## hcp Sc [P63/mmc]
PBE results
volume: 24.6 Å³/atom
experimental value: volume 24.97 Å³/atom (diffraction)

## Sc₂Se₂Te, 2D sheet
r²SCAN results
hole mass (harmonic mean over directions): 0.204 m_e